Sr2Rh7P6 (P-421m): calculated and measured properties

Volume
- measured: 16.77 Å³/atom (diffraction)
- calculated, r2SCAN: 16.91 Å³/atom
- calculated, r2SCAN+rVV10: 16.75 Å³/atom